Calculated properties

PbZnTe2 in R3m, rhombohedral was studied in GGA-PBEsol, where its conduction-band effective mass equals 0.38 m₀.

Within GGA-PBEsol, cubic BaSnO3 ((111)-plane biaxial strain: +2%) is found to have a strain-induced change in total energy of 10.29 meV atom⁻¹ and an average in-plane normal stress (+ tensile, − compressive) of 5.870 GPa.

rhombohedral As was studied in PET-OMAD-S (machine-learned potential) (remark: doubtful: it includes the strain energy of another functional's geometry), where its total-energy difference E − E_Cmce equals -34.67 meV atom⁻¹.

ZrVSiN in R3m, rhombohedral was studied in MACE-MPA-0 (machine-learned potential) (remark: without LO-TO splitting), where its highest phonon wavenumber at q = 0 (without LO–TO splitting) equals 328 1/cm.

HgGa2S4 in P-42m, tetragonal was studied in GGA-PBE (remark: without LO-TO splitting), where its highest phonon wavenumber at q = 0 (without LO–TO splitting) equals 325 1/cm.

Within r²SCAN, Zr3TiPt4Si4 in Pm, monoclinic ((001)-plane biaxial strain: +1%) is found to have a first-shell Pt bond distance (max.) of 3.069 Å and a lattice strain perpendicular to the (001) planes of -0.672 %.

As measured, CdTe (β, F-43m) has a band gap of 1.44 eV (300 K). Within HSE, cinnabar CdTe in P3_121, trigonal (remark: doubtful: the step to a band edge, which was taken from another method's bands, may not hold here) is found to have a calculated lowest direct bandgap of 1.012 eV.

Within r²SCAN, Na4Ag4SeSTe2 in I4mm, tetragonal is found to have an a-axis lattice constant of 6.145 Å, a lattice parameter c of 14.69 Å, a volumetric mass density of 5.326 g/cm³, a nearest-neighbor distance averaged over all atoms of 2.861 Å, a shortest bond length from Ag to its first coordination sphere of 2.725 Å and a first-shell Ag bond distance (max.) of 3.161 Å.

BaZnF4 in R-3m was studied in GLLB-SC, where its calculated band gap equals 7.4 eV.

Ba3TaTi2O9 in Cmmm (+0.5% uniaxial strain along [001]) was studied in SevenNet-l3i5 (machine-learned potential), where its strain-induced change in total energy equals 0.214 meV atom⁻¹ and its uniaxial stress (tension positive) equals 1.014 GPa.

Within LDA, RbFeF4 in P4/mmm is found to have a largest on-site spin moment of 3.956 μ_B.

Within PBEsol+D3(BJ), Mg4SnZnO6 in P2/m is found to have a conduction-band effective mass of 0.55 m₀.

Within GGA-PBE, IrCo2 in C2/c, monoclinic (remark: doubtful) is found to have an average DOS within approximately ±0.2 eV of the Fermi level of 1.320 states/eV per atom.

Within HSE06@PBE, InGaAl2Sb4 in P-4m2, tetragonal (uniaxially strained by -1% along [110]) is found to have a calculated lowest direct bandgap of 0.902 eV.

Within GGA-PBEsol, Sn2PbSi in P3m1, trigonal is found to have an average DOS within approximately ±0.2 eV of the Fermi level of 0.172 states/eV per atom.

Within r²SCAN, TaRuO4 in Pmmm, orthorhombic is found to have an a-axis lattice constant of 3.109 Å, a cell parameter along the b axis of 6.568 Å, a lattice parameter c of 6.611 Å, a volumetric mass density of 8.512 g/cm³ and a nearest-neighbor distance averaged over all atoms of 1.979 Å.

Within GGA-PBEsol, ZrSi5N8 in Pm, monoclinic (remark: doubtful: it includes the strain energy of another functional's geometry) is found to have a ΔEf of -1.2 eV/atom.

Within AM05, hexagonal close-packed Pt (remark: doubtful) is found to have an average DOS within approximately ±0.2 eV of the Fermi level of 1.865 states/eV per atom.

BaSrZrTiO6 in P4_2/mmc, tetragonal was studied in r²SCAN, where its configurational energy (F-43m ordering taken as zero) equals -2.294 meV atom⁻¹.

Within LDA, In in I-43d (-2% biaxial strain in the (001) plane) (remark: doubtful: the k-mesh, or the interpolation on it, may be too coarse) is found to have an average DOS within approximately ±0.2 eV of the Fermi level of 0.516 states/eV per atom.

CuAl5 in Amm2, orthorhombic was studied in MACE-MPA-0 (machine-learned potential), where its min. optical phonon freq. at Γ (imag. as negative) equals 53.78 1/cm.

When SrS (Fm-3m) is measured, the smallest direct gap is 4.83 eV (NaCl type, single crystal, 2 K, direct gap at X point). rock-salt SrS in Fm-3m was studied in GGA-PBEsol, where its calculated lowest direct bandgap equals 2.865 eV.

InGaPAs in Pmm2, orthorhombic was studied in GW (G0W0@PBE), where its calculated band gap equals 1.0 eV.

HfSiO4 in R-3m (+1.5% biaxial strain in the (0001) plane, other dimensions held) was studied in GGA-PBE, where its nearest-neighbor distance averaged over all atoms equals 1.722 Å, its shortest bond length from O to its first coordination sphere equals 1.634 Å and its first-shell O bond distance (max.) equals 1.956 Å.

Experiment gives unstrained Mg (P63/mmc) a volume of 23.24 Å³/atom (diffraction). α-Mg ((11-20)-plane biaxial strain: -3.6%) was studied in rVV10, where its atomic volume equals 22 A^3/atom.

NbRuSb half-Heusler was studied in r²SCAN, where its calculated lowest direct bandgap equals 1.763 eV.

Within PET-OMat-S+D3(BJ) (machine-learned potential), BiSbSeTe2 in R3m, rhombohedral is found to have a ΔEf of -0.2 eV/atom.

K2BiNbO6 in P4/mmm, tetragonal was studied in PET-OMat-S (machine-learned potential), where its c44 equals 65.66 GPa, its Poisson's ratio from the Hill-averaged bulk and shear moduli equals 0.191, its polycrystalline longitudinal elastic wave velocity vl equals 6.407 km s⁻¹, its transverse elastic wave velocity in the polycrystal equals 3.959 km s⁻¹ and its ΘD (elastic) equals 533.8 K.

TaNbCo3Ga in P-6m2, hexagonal (uniaxially strained by -0.8% along [0001]) was studied in GGA-PBE, where its mean lateral strain ε_lat equals 0.242 %.

Within BLYP, CoFeB in Ima2, orthorhombic is found to have an atomic volume of 9 A^3/atom.

Measurements on ZnSe (zincblende, F-43m) find a band gap of 2.7 eV (298 K). Within PBEsol+D3(BJ)+U, ZnSe in R3m, rhombohedral is found to have a calculated lowest direct bandgap of 1.666 eV.

Within PET-OMat-S (machine-learned potential), KCuCrN2 in P-4m2 (remark: without LO-TO splitting) is found to have a highest phonon wavenumber at q = 0 (without LO–TO splitting) of 516 1/cm.